{"compound": "BiTaSe4", "space_group": "Cm", "system": "+2% biaxial strain in the (100) plane", "method": "r2SCAN", "DOS within ~0.2 eV of EF [states/eV per atom]": 0.281}
{"compound": "TaGe2", "space_group": "P6_222", "system": "+0.75% biaxial strain in the (0001) plane", "method": "PBE", "DOS within ~0.2 eV of EF [states/eV per atom]": 0.370}
{"compound": "Fe3ZnSi6", "space_group": "R-3m", "method": "PBE", "enthalpy of formation [eV atom⁻¹]": -0.21}
{"compound": "InS", "space_group": "C2/m", "system": "+1% biaxial strain in the (001) plane", "measured": "unstrained InS (Pnnm): volume = 23.29 Å³/atom (diffraction)", "method": "revPBE+D3(BJ)", "mean atomic volume [Å3/atom]": 22.6}
{"compound": "Ge2BiSbTe5", "space_group": "P1", "system": "P1 order with 44% unlike pairs", "method": "PBEsol", "enthalpy of formation [eV atom⁻¹]": -0.08}
{"compound": "MgCd2ZnO4", "space_group": "Pm", "system": "+2% uniaxial strain along [001]", "method": "PBEsol", "calculated smallest direct gap [eV]": 0.487}
{"compound": "Pb3F5I", "space_group": "Cmc21", "method": "PBEsol", "lattice constant a [Å]": 4.343, "unit-cell parameter b [Å]": 7.298, "length of lattice vector c [Å]": 22.39, "mass per unit volume [g/cm3]": 7.894, "average nearest-neighbor distance [Å]": 2.494, "shortest center-to-vertex distance in the Pb coordination polyhedron [Å]": 2.315}
{"compound": "TaVO5", "space_group": "Pm", "method": "WC", "remark": "doubtful: it includes the strain energy of another functional's geometry", "enthalpy of formation [eV atom⁻¹]": -2.48}
{"compound": "Pt3PdGeSi3", "space_group": "Pm", "system": "-1.5% biaxial strain in the (010) plane", "method": "PBEsol", "DOS within ~0.2 eV of EF [states/eV per atom]": 0.233, "strain energy Es [meV per atom]": 4.354, "half-trace of the in-plane stress tensor (compression negative) [GPa]": -3.028}
{"compound": "4H-CdTe", "space_group": "P6_3mc", "measured": "CdTe (F-43m): electron mass = 0.096 m_e (298 K, density-of-states)", "method": "revPBE+D3", "conduction-band effective mass [m₀]": 0.07}
{"compound": "WCrTe4", "space_group": "P-6m2", "system": "+2.4% biaxial strain in the (0001) plane", "method": "rev-vdW-DF2", "lattice strain Δd/d0 of the (0001) planes [%]": -2.595}
{"compound": "Na2Ni2Zn4O7", "space_group": "P4_2/mnm", "method": "PBE+U", "mean atomic volume [Å3/atom]": 12.7}
{"compound": "Hf3NbO8", "space_group": "P-4m2", "method": "r2SCAN", "lattice constant a [Å]": 3.558, "length of lattice vector c [Å]": 10.28, "mass per unit volume [g/cm3]": 9.654, "average nearest-neighbor distance [Å]": 2.046, "shortest center-to-vertex distance in the Nb coordination polyhedron [Å]": 2.034, "maximum distance from Nb to its first-shell neighbors [Å]": 2.034}
{"compound": "tetragonal PbTiO3", "system": "+1.6% uniaxial strain along [110]", "method": "r2SCAN", "remark": "doubtful", "conduction-band effective mass [m₀]": 0.90}
{"compound": "SbNbS4", "space_group": "Cm", "method": "r2SCAN+D3(BJ)", "enthalpy of formation [eV atom⁻¹]": -0.63}
{"compound": "YNi6Sn4Ge2", "space_group": "P6/mmm", "method": "PBE", "lattice constant a [Å]": 5.312, "length of lattice vector c [Å]": 8.471}
{"compound": "CuO2", "space_group": "Fd-3m", "system": "-1% biaxial strain in the (001) plane", "method": "PBEsol", "magnetic moment per atom [Bohr magnetons per atom]": 0.00}
{"compound": "Ga2AlAs3", "space_group": "P3m1", "method": "PBEsol", "calculated energy gap [eV]": 0.69}
{"compound": "Lu2FeAl3", "space_group": "R-3m", "method": "LDA (VWN)", "magnetic moment per atom [Bohr magnetons per atom]": 0.28}
{"compound": "Li2BiNbO6", "space_group": "R3", "method": "PBE", "calculated smallest direct gap [eV]": 1.834}
{"compound": "spinel Sn3N4", "measured": "band gap = 1.55 eV (γ, spinel)", "method": "LDA", "calculated smallest direct gap [eV]": 0.472}
{"compound": "ZnBi2TiO6", "space_group": "P4mm", "method": "HSE06", "calculated energy gap [eV]": 2.71}
{"compound": "MgCdZnO3", "space_group": "P3m1", "method": "GLLB-SC", "conduction-band effective mass [m₀]": 0.26}
{"compound": "CsKBr2", "space_group": "P-3m1", "system": "+0.75% biaxial strain in the (0001) plane", "method": "PBEsol", "lattice constant a [Å]": 4.760, "length of lattice vector c [Å]": 8.354, "mass per unit volume [g/cm3]": 3.361, "average nearest-neighbor distance [Å]": 3.396, "shortest center-to-vertex distance in the K coordination polyhedron [Å]": 3.337, "maximum distance from K to its first-shell neighbors [Å]": 3.337}